Formula; Space group; Case; Functional; Remark; Result; measured
Ga7Te10; R32, No. 155; -; r2SCAN+rVV10; -; formation energy per atom -0.39 eV atom⁻¹; formation enthalpy -958 kJ/mol (relying on a tabulated enthalpy of Ga₂Te₃, at 298 K, by the electromotive force method)
Cd7Pt3; Imm2, No. 44; -; r²SCAN; -; V/N 22.1 Å³ per atom; -
SeSn; Cmcm, No. 63; point defect H_i; the study of a defect (r2SCAN+rVV10, against HSE06's band edges); -; defect formation energy at mid-gap under the most favorable growth conditions 1.67 eV; -
CsCuTe4W; I-4, No. 82; -; r²SCAN; -; formation energy per atom -0.39 eV atom⁻¹; -
GaInLi2Se6Si2Te2; P1, No. 1; -; r2SCAN+rVV10; -; "density ρ 4.44 g/cm^3; energy relative to the most stable decomposition products 29 meV/atom; cohesive energy 3.54 eV atom⁻¹"; -
C3NTi5; R3m, No. 160; -; r²SCAN; the magnetic order is undecided; net magnetization 0.12 μ_B/atom; -
Ga8Pt3Tm3(123) slab; Immm, No. 71; -; r²SCAN; -; surface energy per unit area 1.26 J/m²; -
AsB5P4; I-4m2, No. 119; -; r2SCAN+rVV10; -; V/N 12.0 Å³ per atom; -
Al2Hf3N6; R-3m; -; r2SCAN+rVV10; -; "density ρ 9.10 g/cm^3; energy relative to the most stable decomposition products 113 meV/atom; cohesive energy 6.86 eV atom⁻¹"; -
Cs2NaLi4SbTe2; P4/nmm; (100) surface; r2SCAN+rVV10; a learned potential puts a cut that couldn't be used 0.23 J/m² lower; "electron affinity at the semilocal level 1.93 eV; semilocal ionization energy 3.32 eV"; -
Cs2N4SnW(130) slab; Imm2, No. 44; -; r2SCAN+rVV10; -; surface energy per unit area 0.32 J/m²; -
Ac5As3Ba2S4(001) slab; I4/mmm, No. 139; -; r²SCAN; -; workfunction 1.29 eV; -
perovskite GaO3Y; -; -; r2SCAN+rVV10; -; theoretical band gap Eg 4.88 eV; -
CaCu15Ga15Te32Zn; P1, No. 1; -; r²SCAN; -; "shear modulus 25 GPa; elastic modulus (E) 64 GPa"; -
CdSiTe3; C2/m, No. 12; no spin; r2SCAN+rVV10; -; theoretical band gap Eg 0.90 eV; -
Mg3C4H4I6; P-3; -; r²SCAN; -; "density ρ 3.70 g/cm^3; energy relative to the most stable decomposition products 33 meV/atom; cohesive energy 3.78 eV atom⁻¹"; -
Na5WSbSe8; Pnc2; (010) surface; r2SCAN+rVV10; -; surface energy per unit area 0.32 J/m²; -
O2Se; P2_1, No. 4; -; r2SCAN+rVV10; -; V/N 15.3 Å³ per atom; O2Se (P42/mbc): volume 14.75 Å³/atom (286 K, diffraction)
CuPO3; Pnma; -; r2SCAN+rVV10; -; formation energy per atom -1.69 eV atom⁻¹; -
BGe3Mn5; P6_3/mcm, No. 193; -; r²SCAN; -; "site magnetic moment (max.) 2.81 μB; magnetic polarization J 1.38 T; abs(P(EF)) 23 %; energy by which FM order is favored over the best competing order 27 meV per magnetic atom"; -
Ca3GeS2Se2; P2_1, No. 4; -; r2SCAN+rVV10; -; formation energy per atom -1.85 eV atom⁻¹; -
vacancy-ordered double perovskite Cs2HfI6(111) slab; -; against: water; band alignment in G0W0 (on r2SCAN's bands); about 0.5 eV less on a face of like energy; "G0W0 driving force for photocatalytic hydrogen evolution at pH 7 1.02 eV; lesser of the water reduction and oxidation margins at pH 7 from G_0W_0 band edges of the most stable face 1.02 eV"; -
BeCu7Sc4(10-10) slab; P-3m1, No. 164; -; r²SCAN; -; surface energy per unit area 1.54 J/m²; -
Ti2ZnSb3; Fmm2; -; r²SCAN; the magnetic order is undecided; "site magnetic moment (max.) 0.40 μB; magnetic polarization J 0.00 T; abs(P(EF)) 0.00 %; energy by which FM order is favored over the best competing order -1 meV per magnetic atom"; -